Crystal, Symmetry, System, Method, Remark, Result, experiment
LaBrI2, P21/m, "(001) surface, 7.5 Å film", HSE06 hybrid DFT, -, computed band-gap energy 3.85 eV, -
Pd6ZnSi, I4/mmm, "(100) surface, 10.1 Å film", DFT (PBEsol), doubtful, D(E) averaged from about 0.2 eV below to about 0.2 eV above EF 0.567 states/eV per atom, -
Ta4V2Si5, "C2/c, #15", "substitutional As impurity at the Si site (next to 3 Si, 5 Ta and 2 V), 1-in-20 replacement", r2SCAN meta-GGA, -, substitution energy 0.57 eV, -
Y2GaTe, C2/c, "Al substituting for Ga, 1 in 10", SOGGA, -, D(E) averaged from about 0.4 eV below to about 0.4 eV above EF 0.611 states/eV per atom, -
Li2UN2, "P-3m1, #164", -, HSE12s, -, net spin moment 0.40 Bohr magnetons per atom, -
Fe3Co4, -, "(001) slab, t_film ≈ 10 Å, surface ∥ parent {100}_cubic", HSE06 hybrid DFT, -, computed band-gap energy 0.00 eV, -
InGa3N2Sb2, "Cm, #8", -, HSE06 hybrid DFT, doubtful: it includes the strain energy of another functional's geometry, formation energy per atom 0.05 eV atom⁻¹, -
KAgF6(11-20), "R-3m, #166", 11.5-Å-thick slab, DFT-LDA, -, ionization energy 9.40 eV, -
NaGeSb, P63mc, "Sn substituting for Sb, 1 in 8", r2SCAN meta-GGA, doubtful, substitution energy 0.54 eV, -
Ga7AlSiAs7, "P1, #1", closely spaced impurity pair, HSE06 hybrid DFT, -, computed widest DOS gap near the Fermi level EF 1.365 eV; computed gap between the highest occupied and lowest unoccupied levels 0.000 eV, -
MnFe2Ni2, "P4/mmm, #123", -, MACE-MPA-0 (machine-learned potential), doubtful: it relaxed to a cell whose proportions differ from the given one's by over 8%, isotropic shear modulus μ (Hill approximation) 89.11 GPa; E_VRH 223.8 GPa; elastic stiffness constant C11 284.4 GPa; elastic stiffness constant C12 40.96 GPa; elastic stiffness constant C13 114.0 GPa; elastic stiffness constant C33 277.9 GPa, -
Zn4Se3Te, "Amm2, #38", -, AK13, -, computed widest DOS gap near the Fermi level EF 2.042 eV; computed gap between the highest occupied and lowest unoccupied levels 2.042 eV, -
1T-PdSe2, P-3m1, "sheet, 4 layers", r²SCAN+rVV10, -, WF 5.35 eV, "PdSe2 (puckered pentagonal layered, Pbca): work function 4.88 eV (film, 20 layers, Kelvin probe force microscopy)"
V2CoNi5, I4/mmm, -, SevenNet-l3i5 (machine-learned potential), -, mean atomic volume 11.2 Å^3/atom, -
TiTa2W8, -, "(001) film, about 14 Å thick (on the ordered crystal's own axes), with Nb for the outermost W", WC, -, WF 3.22 eV, -
Pt5Ag3, "C2/m, #12", -, r2SCAN meta-GGA, -, a-axis lattice constant 12.22 angstrom; unit cell dimension b 2.778 angstrom; lattice parameter c 9.418 angstrom, -